[DFT-r2SCAN] CsAgTeS3 (P21/c): a-axis lattice constant = 7.962 Å, b lattice parameter = 10.93 Å, lattice parameter c = 8.720 Å, angle between the a and c axes of the conventional cell = 105.9 degrees [observed: a = 7.832, b = 10.803, c = 8.668 Å (on the paper's own axes)]
[r2SCAN+D3(BJ)] ZrTiSe4 (P2/m), bismuth-on-titanium substitution, 1 in 4: a-axis lattice constant = 6.016 Å, b lattice parameter = 3.759 Å, lattice parameter c = 6.492 Å, doped-site bond distance d_avg, averaged over the 6 nearest neighbours = 2.867 Å, lattice volume change on a per-atom basis = 3.274 %
[DFT-r2SCAN] Ti3Pt2NiGe3 (P3m1): a-axis lattice constant = 4.132 Å, lattice parameter c = 10.14 Å, density = 8.973 g/cc, mean distance to the closest neighbouring atom = 2.491 Å, minimum atomic pair distance r_min = 2.409 Å
[DFT-PBEsol] MgCr5Se8 (I-4m2): a-axis lattice constant = 7.446 Å, lattice parameter c = 10.52 Å
[DFT-r2SCAN] TiVO4 (I41md), F substituting for O (next to 1 Ti and 2 V), 1 in 24: a-axis lattice constant = 6.458 Å, lattice parameter c = 5.886 Å, doped-site bond distance d_avg, averaged over the 3 nearest neighbours = 2.136 Å, lattice volume change on a per-atom basis = 0.979 %
[DFT-r2SCAN] HfSn2SiO8 (Immm): a-axis lattice constant = 6.156 Å, b lattice parameter = 6.532 Å, lattice parameter c = 6.636 Å
[DFT-r2SCAN] YRhAuAg (Pmmm), cadmium-on-silver substitution, 1 in 8: a-axis lattice constant = 3.992 Å, b lattice parameter = 4.151 Å, lattice parameter c = 4.413 Å, doped-site bond distance d_avg, averaged over the 12 nearest neighbours = 2.976 Å, lattice volume change on a per-atom basis = 0.725 %
[DFT-r2SCAN] IrCo14Ni (P4/mmm), gold-on-cobalt substitution (site 5 of 5), 1 in 28: a-axis lattice constant = 5.042 Å, lattice parameter c = 7.133 Å, doped-site bond distance d_avg, averaged over the 12 nearest neighbours = 2.597 Å, lattice volume change on a per-atom basis = 1.922 %
[DFT-PBEsol] pyrochlore yttrium ruthenate: a-axis lattice constant = 10.07 Å [observed: a = 10.143 Å (pyrochlore, neutron powder diffraction)]
[DFT-r2SCAN] Ca2La4As3N2 (I4/mmm): a-axis lattice constant = 4.866 Å, lattice parameter c = 24.14 Å
[DFT-r2SCAN] Ta3W3Mo (R3m): a-axis lattice constant = 4.537 Å, lattice parameter c = 19.53 Å
[DFT-r2SCAN] InGaAl2Sb4 (P-42m): a-axis lattice constant = 7.823 Å, lattice parameter c = 3.189 Å
[DFT-HSE06] BNbO4 (F-43m): a-axis lattice constant = 7.567 Å, density = 2.571 g/cc, mean distance to the closest neighbouring atom = 1.517 Å, minimum atomic pair distance r_min = 1.457 Å [observed: BNbO4 (zircon type, I41/amd): density = 5.27 g/cm³ (X-ray density)]
[DFT-r2SCAN] BaMgAsH (P4/nmm): a-axis lattice constant = 4.410 Å, lattice parameter c = 9.524 Å
[DFT-r2SCAN] SrMgAl4 (P-3m1), cadmium-on-magnesium substitution, 1 in 9: a-axis lattice constant = 4.642 Å, lattice parameter c = 7.237 Å, doped-site bond distance d_avg, averaged over the 12 nearest neighbours = 3.043 Å, lattice volume change on a per-atom basis = 0.139 %
[DFT-r2SCAN] RuRh5Al6 (Immm), gallium-on-aluminum substitution (next to 6 Rh and 2 Ru), 1 in 12: a-axis lattice constant = 4.209 Å, b lattice parameter = 5.958 Å, lattice parameter c = 12.63 Å, doped-site bond distance d_avg, averaged over the 8 nearest neighbours = 2.585 Å, lattice volume change on a per-atom basis = 0.175 %
[DFT-r2SCAN] Sc5Si3 (P63/mcm): a-axis lattice constant = 7.888 Å, lattice parameter c = 5.833 Å [observed: a = 7.861, c = 5.812 Å (Mn5Si3 type)]
[DFT-r2SCAN] Rb2CdGe (Cmcm), phosphorus-on-germanium substitution, 1 in 8: a-axis lattice constant = 10.97 Å, b lattice parameter = 8.454 Å, lattice parameter c = 6.358 Å, doped-site bond distance d_avg, averaged over the 2 nearest neighbours = 2.564 Å, lattice volume change on a per-atom basis = -1.350 %
[DFT-r2SCAN] hexagonal LiO (P63/mmc), W substituting for Li (site 1 of 2), 6.25% W: a-axis lattice constant = 2.971 Å, lattice parameter c = 8.865 Å, doped-site bond distance d_avg, averaged over the 6 nearest neighbours = 1.932 Å, lattice volume change on a per-atom basis = 7.107 %
[DFT-r2SCAN] Sc4IrCu2Al (R-3m), Ag substituting for Cu, 1 in 8: a-axis lattice constant = 4.635 Å, lattice parameter c = 22.86 Å, doped-site bond distance d_avg, averaged over the 14 nearest neighbours = 3.070 Å, lattice volume change on a per-atom basis = 0.997 %
[DFT-r2SCAN] kesterite CZTSe (I-4), cadmium-on-copper substitution (site 1 of 2), 10% Cd: a-axis lattice constant = 5.745 Å, lattice parameter c = 11.47 Å, doped-site bond distance d_avg, averaged over the 4 nearest neighbours = 2.640 Å, lattice volume change on a per-atom basis = 2.393 %
[DFT-r2SCAN] PtPdAuBi (F-43m), lead-on-bismuth substitution, 1 in 8: a-axis lattice constant = 6.643 Å, doped-site bond distance d_avg, averaged over the 8 nearest neighbours = 2.875 Å, lattice volume change on a per-atom basis = -0.397 %
[DFT-r2SCAN] YCuSi (P63/mmc), Ge substituting for Si, 1 in 8: a-axis lattice constant = 4.107 Å, lattice parameter c = 7.672 Å, doped-site bond distance d_avg, averaged over the 3 nearest neighbours = 2.415 Å, lattice volume change on a per-atom basis = 0.330 %
[DFT-r2SCAN] SrAg6As2 (P4/mmm), indium-on-silver substitution (site 1 of 3), 1 in 24: a-axis lattice constant = 4.266 Å, lattice parameter c = 9.947 Å, doped-site bond distance d_avg, averaged over the 12 nearest neighbours = 2.954 Å, lattice volume change on a per-atom basis = 0.292 %